DFT results

* B1 rubidium chloride: PBE volume 37.5 Å³/atom; vs expt.: volume = 35.63 Å³/atom (diffraction)
* Ni2Zn2BiAs (P4mm): SevenNet-l3i5 (machine-learned potential) (remark: doubtful: it relaxed to a cell whose proportions differ from the given one's by over 8%; without LO-TO splitting) highest zone-center phonon frequency 230 cm-1
* BiSbS3, freestanding sheet: BLYP electron affinity 4.80 eV
* SrFeCO2 (P4/mmm), +0.75% uniaxial strain along [001]: RPBE net magnetic moment 0.35 μB/atom
* HfWO5 (Pmn2_1): PBE volume 14.5 Å³/atom
* BaB2ZrO6 (R-3), -2% biaxial strain in the (0001) plane: PBEsol energy relative to the unstrained cell 6.311 meV/atom, mean in-plane stress, positive in tension -3.692 GPa
* HfZr2TiO8 (P2/m), -1% biaxial strain in the (001) plane: PBE0 computed smallest direct gap 4.856 eV
* Hf2NbO6 (P-3m1): r²SCAN volume 10.6 Å³/atom
* MgZnSi2N4 (Pc), -1.2% uniaxial strain along [010]: PBEsol lattice constant a 5.028 Å, lattice constant b 5.201 Å, lattice constant c 8.123 Å, density 4.013 g/cm³, mean distance to the nearest neighbour 1.822 Å, shortest distance from N to its first shell of neighbours 1.741 Å
* zinc-blende GaN (F-43m): PBE Poisson's ratio (Hill average) 0.253, Vickers hardness (empirical estimate) 15.17 GPa, longitudinal speed of sound in a polycrystal 7.214 km/s, transverse speed of sound in a polycrystal 4.148 km/s, elastic Debye temperature 600.7 K; vs expt.: Knoop hardness = 1830 kgf/mm² (zincblende); GaN (P63mc): Poisson's ratio = 0.18 (single crystal, 298 K), transverse speed of sound = 4.44 km/s (from the single-crystal elastic constants); GaN (wurtzite, P63mc): longitudinal speed of sound = 8 km/s, Debye temperature = 600 K
* Na2SbNbO6 (P4/mmm): GW (G0W0@PBE) computed band gap 2.43 eV
* B1 aluminium nitride, -1% biaxial strain in the (001) plane: PBE (remark: without LO-TO splitting) highest zone-center phonon frequency 482 cm-1; vs expt.: AlN (F-43m): highest zone-centre phonon = 646 cm⁻¹ (film, infrared spectroscopic ellipsometry)
* SrSc2NbO6 (R32): PBEsol density 4.863 g/cm³, mean distance to the nearest neighbour 2.001 Å, lattice constant a 5.630 Å, lattice constant c 13.68 Å, mean distance from the Nb site to its 3 nearest neighbours 1.932 Å
* magnesium metastannate (MgSnO3) (R3c): PBEsol lattice constant a 5.255 Å, lattice constant c 14.04 Å, density 5.666 g/cm³, mean distance to the nearest neighbour 2.040 Å, shortest distance from O to its first shell of neighbours 2.039 Å, longest distance from O to its first shell of neighbours 2.175 Å
* Ag2Cu3NiSn2 (Amm2), -2% biaxial strain in the (001) plane: PBEsol volume 14.9 Å³/atom
* GaAlAsSb (R3m): PBE bulk modulus 54 GPa